| Formula | Symmetry | System | Functional | Remark | Result | experiment |
|---|---|---|---|---|---|---|
| cobalt gold silicide Co2AuSi2 | P4/mbm | - | HSE06 | - | density of states within about 0.2 eV of the Fermi level 0.214 states/eV per atom | - |
| AuBiOTe | Cmme | - | HSE06 | - | theoretical band gap 0.48 eV | - |
| cesium rubidium arsenide CsRb2As | Fm-3m | - | PBEsol | - | electron effective mass 0.12 m_e | - |
| brookite (titanium dioxide) | - | -1.6% uniaxial strain parallel to [001] | PBEsol | without LO-TO splitting | highest zone-center phonon 855 cm-1 | unstrained TiO2 (rutile, P42/mnm): highest zone-centre phonon = 24.78 THz (B2g mode, Raman scattering) |
| ordered In0.75Ga0.25As | P-4m2 | - | BEEF-vdW | - | lowest optical phonon at the zone centre (negative if imaginary) 43.37 cm⁻¹ | - |
| Ba3Au2Zn2As4 | P-3m1 | - | BLYP | - | shear modulus (Hill average) 25.28 GPa; Young's modulus (Hill average) 64.23 GPa; elastic constant C11 85.63 GPa; elastic constant C12 35.18 GPa; elastic constant C13 25.52 GPa; elastic constant C33 77.83 GPa | - |
| rubidium potassium gold arsenide RbKAuAs | P21/m | (010) in-plane biaxial strain of -2.25%, no out-of-plane cell relaxation | PBEsol | doubtful | mean electronic relative permittivity 7.363; long-wavelength refractive index (mean over directions) 2.713 | - |
| Rb2TeS2 | Cmc21 | - | r2SCAN | - | static dielectric constant 8.4 | - |
| triclinic CaGe2O5 | - | - | r2SCAN+D3(BJ)-ATM | - | theoretical smallest direct gap 3.562 eV | - |
| Cd3Al3SbAs2Se3 | Cm | - | AM05 | doubtful: it includes the strain energy of another functional's geometry | formation energy -0.45 eV/atom | - |
| intermetallic CoPt4Zn | P4/mmm | - | PBEsol+SOC | - | magnetic moment 0.43 μB/atom | - |
| intermetallic MgTiCuIn | P4mm | - | r2SCAN | - | formation energy -0.13 eV/atom | - |
| dinickel boride (Ni2B) | I4/mcm | -1.2% uniaxial strain parallel to [001] | OFR2 | - | volume 8.5 Å³/atom | unstrained Ni2B (I4/mcm): volume = 8.82 Å³/atom (diffraction) |
| ZnSnAsSb | R3m | - | SevenNet-l3i5 (machine-learned potential) | without LO-TO splitting | highest zone-center phonon 202 cm-1 | - |
| intermetallic LaPd2Sn2 | C2/m | - | MACE-MPA-0 (machine-learned potential) | - | lowest optical phonon at the zone centre (negative if imaginary) 61.61 cm⁻¹ | - |
| Mg2Cd3S2Se3 | R3m | - | r2SCAN | - | lowest optical phonon at the zone centre (negative if imaginary) 26.13 cm⁻¹; mean electronic relative permittivity 5.187; long-wavelength refractive index (mean over directions) 2.277 | - |